formula  space group  system  functional  remark  mean atomic volume [Å³/atom]  experiment
2H-CuScO2  P63/mmc  -  CHGNet 0.3.0 (machine-learned potential)  -  13.0  volume 12.79 Å³/atom (250 K, diffraction)
InB₃N₄  Imm2  -  PBE+D3(BJ)  -  11.4  -
GeSi₂  Imm2  1 GPa  LDA  -  20.0  -
NbMoN₂  P3̄m1  15 GPa  LDA  -  9.7  -
L10 NiCu  -  under biaxial strain of -2.4% in the (001) plane  PBEsol  -  10.6  -
ordered Ta₀.₅Nb₀.₅N  P6̄m2  under biaxial strain of +1% in the (112̄0) plane  PBE  -  10.9  -
EuMnSb₂  I4/mmm  -  PBE  not the ground state  25.7  -
Ga5As3Sb2  R3m  +3.6% biaxial strain in the (11-20) plane  PET-OMat-S (machine-learned potential)  -  27.7  -
PbSnSSe  P6̄m2  2 GPa  r²SCAN+rVV10  -  32.1  -
hafnium(IV) silicate (HfSiO₄)  Cmmm  under biaxial strain of -1% in the (001) plane  PET-OMAD-S (machine-learned potential)  -  10.0  unstrained HfSiO4 (I41/amd): volume 10.73 Å³/atom (diffraction)
zinc blende tungsten monocarbide  -  -  PBE  -  13.0  WC (P-6m2): volume 10.32 Å³/atom (diffraction)
ordered Ge₀.₂₅Si₀.₇₅  P3m1  -  rSCAN  -  20.7  -